Calculated properties

Crystal & Space group & Method & Result & expt. \\
\hline
LaInO3 & R3c & r²SCAN & volume 14.3 Å^3/atom & LaInO3 (Pnma): volume = 13.97 Å³/atom (295 K, diffraction) \\
CsCrICl2 & Cmcm & r2SCAN+rVV10 & formation enthalpy -1.62 eV atom⁻¹ & - \\
AgSrF4 & I4/mcm & r²SCAN & site magnetic moment (max.) 0.58 μB; saturation magnetisation μ_0M_s 0.00 T; lowest energy among non-FM spin configurations, referenced to FM -3 meV per magnetic atom & - \\
NaBF4 & I-4 & r²SCAN & calculated minimum direct band gap 8.30 eV & - \\
CsAuCl4 & I4/mcm & GGA-PBE & magnetic moment 0.00 Bohr magnetons per atom & - \\
NaBa4B3N6 & Im-3m & r²SCAN & volumetric mass density 4.62 g cm⁻³; energy relative to competing phases -39 meV/atom; cohesive energy per atom 5.22 eV atom⁻¹ & density = 4.61 g/cm³ (cubic, calculated from X-ray cell) \\
Sr4Lu6O13 & P21/m & r2SCANh & magnetic moment 0.00 Bohr magnetons per atom & - \\
CeThN3 & P2_1/c & GGA-PBEsol & formation enthalpy -1.45 eV atom⁻¹ & - \\